First-principles data

With DFT-PBEsol, we obtain for SnCdTe2 (tin cadmium telluride) (R-3m, No. 166) a mean atomic volume of 28.9 Å³ per atom.
With PET-OMat-S (machine-learned potential), we obtain for Ca2Cd2AlAs (calcium cadmium aluminum arsenide) (P-6, No. 174) (-1% biaxial strain in the (0001) plane) a mean atomic volume of 24.0 Å³ per atom.
Calculations on rock-salt scandium mononitride (Fm-3m, No. 225) with DFT-PBEsol yield a mean atomic volume of 11.2 Å³ per atom. Experimentally, it has a volume of 11.39 Å³/atom (diffraction).
With PBE+D3(BJ), we obtain for tetragonal bismuthyl bromide a mean atomic volume of 20.9 Å³ per atom. When it is measured, the volume is 20.64 Å³/atom (diffraction).
Calculations on tungstic oxide (WO3) (Pm-3m, No. 221) with DFT-PBE yield a mean atomic volume of 14.1 Å³ per atom. Measurements on WO3 (P21/c) find a volume of 13.22 Å³/atom (diffraction).
With revPBE, we obtain for germanium (Ge) a mean atomic volume of 24.4 Å³ per atom. In experiments on it, the volume is 22.64 Å³/atom (298 K, diffraction).
With PET-MAD-S 1.6 (machine-learned potential), we obtain for LiCuIn2Te4 (I-4) (+2% biaxial strain in the (001) plane) a mean atomic volume of 32.0 Å³ per atom.
With PET-OMat-S (machine-learned potential), we obtain for PtNiGeSi (Pm, No. 6) (+1% biaxial strain in the (100) plane) a mean atomic volume of 14.6 Å³ per atom.
Calculations on Si2CGe (I-42d) (-0.75% biaxial strain in the (100) plane) with DFT-PBEsol yield a mean atomic volume of 14.8 Å³ per atom.
With SevenNet-0 (machine-learned potential), we obtain for Sn3Ge3N8 (R-3m) (+2.25% biaxial strain in the (0001) plane) a mean atomic volume of 12.4 Å³ per atom.
Calculations on SnSi4C3Ge2 (R3m) (at 3 GPa) with DFT-PBEsol yield a mean atomic volume of 14.8 Å³ per atom.
Calculations on Zr2TiGeO8 (Cm, No. 8) (-1.2% biaxial strain in the (010) plane) with rigid-ion Morse (force field) (remark: doubtful: it relaxed to a cell whose proportions differ from the given one's by over 8%) yield a mean atomic volume of 12.6 Å³ per atom.
Calculations on ThCo2Ge2 (thorium cobalt germanide) (P4/nmm, No. 129) (no spin) with DFT (LDA) yield a mean atomic volume of 15.6 Å³ per atom.
With GFN1-xTB (tight binding), we obtain for Co3Ni2Si10 (cobalt nickel silicide) (R-3m, No. 166) (-4.5% biaxial strain in the (11-20) plane) a mean atomic volume of 13.5 Å³ per atom.
Calculations on Sn2GeSi (Pmm2) (+1.5% biaxial strain in the (001) plane) with PET-MAD-S 1.6 (machine-learned potential) yield a mean atomic volume of 28.4 Å³ per atom.
With PET-OMAD-S+D3(BJ) (machine-learned potential), we obtain for BiScAl2O6 (bismuth scandium aluminum oxide) (I-42m, No. 121) (at 16 GPa) a mean atomic volume of 9.2 Å³ per atom.